First-principles data

| Formula | Symmetry | System | Method | Formation energy from the elements [eV atom⁻¹] | experiment |
|---|---|---|---|---|---|
| monoclinic Mg4FeO5 | C2/m | - | r2SCAN+U | -2.72 | - |
| Ti5N2 | C2/c | - | DFT-r2SCAN | -1.22 | - |
| orthorhombic ZnNi4O6 | Cmcm | - | DFT-r2SCAN | -1.16 | - |
| tetragonal FeCrTeO6 | P42nm | - | DFT-r2SCAN | -1.68 | - |
| α-Zr2N2S | - | - | DFT-r2SCAN | -1.97 | - |
| tetragonal Zr8Ru3Zn | P4/mmm | - | DFT-r2SCAN | -0.39 | - |
| wurtzite lithium bromide | P63mc | - | r2SCAN+rVV10 | -1.72 | LiBr (Fm-3m): formation enthalpy = -350.2 kJ/mol (298 K, thermochemical tables) |
| FeIr | Pm-3m | - | DFT-r2SCAN | -0.20 | - |
| tetragonal magnesium thiogallate (MgGa2S4) | I-4 | - | r2SCAN+rVV10 | -1.08 | - |
| rocksalt calcium telluride | - | - | DFT-r2SCAN | -1.92 | formation enthalpy = -272.1 kJ/mol |
| Li3Au2In3 | R3m | - | r2SCAN+rVV10 | -0.44 | - |
| Rb3FeO3 | C2/m | - | DFT-r2SCAN | -1.57 | - |
| rhombohedral BiMgO3 | R3 | - | DFT-r2SCAN | -1.78 | - |
| Ga2Zr5N3 | R-3m | - | DFT-r2SCAN | -1.40 | - |
| MAX-phase V2GaN | - | spin polarization neglected | DFT-r2SCAN | -0.86 | - |
| mullite-type Bi2Fe4O9 | - | - | r2SCAN+U | -1.59 | - |
| tetragonal Ba2IrN2 | I4/mmm | - | DFT-r2SCAN | -0.65 | - |
| BaSiO3 | P21/c | - | DFT-r2SCAN | -3.22 | BaSiO3 (P212121): formation enthalpy = -1623.6 kJ/mol (298 K) |
| tetragonal tetrasulfur dinitride (S4N2) | P42nm | - | DFT-r2SCAN | 0.45 | - |
| rhombohedral Mg4HgSe5 | R3m | - | DFT-HSE06 | -1.19 | - |
| BiInTe | Pnma | - | r2SCAN+rVV10 | -0.30 | - |
| rhombohedral ZnAlSbTe | R3m | - | r2SCAN+rVV10 | -0.38 | - |
| CaPd3O4 | Pm-3n | - | DFT-r2SCAN | -1.36 | - |
| monoclinic YAl3O6 | C2/c | - | DFT-r2SCAN | -3.45 | - |
| Ti5Nb2O14 | Cmm2 | - | r2SCAN+U | -3.19 | - |
| monoclinic BiGaO4 | P2/c | - | DFT-HSE06 | -1.18 | - |
| matlockite-type barium fluorobromide | - | - | r2SCAN+rVV10 | -3.48 | - |
| Sc2IrIn8 | P4/mmm | - | DFT-r2SCAN | -0.40 | - |
| rhombohedral ZnCoF6 | R-3 | - | r2SCAN+U | -2.07 | - |
| cubic Ba3Ta4O12 | Im-3m | - | DFT-r2SCAN | -3.21 | - |
| orthorhombic K2Mg3H8 | Cmmm | - | r2SCANh | -0.32 | - |
| alpha-AgSbS2 | C2/c | - | r2SCAN+rVV10 | -0.26 | AgSbS2 (phase not stated): formation enthalpy = -0.267 eV/atom (298 K, EMF) |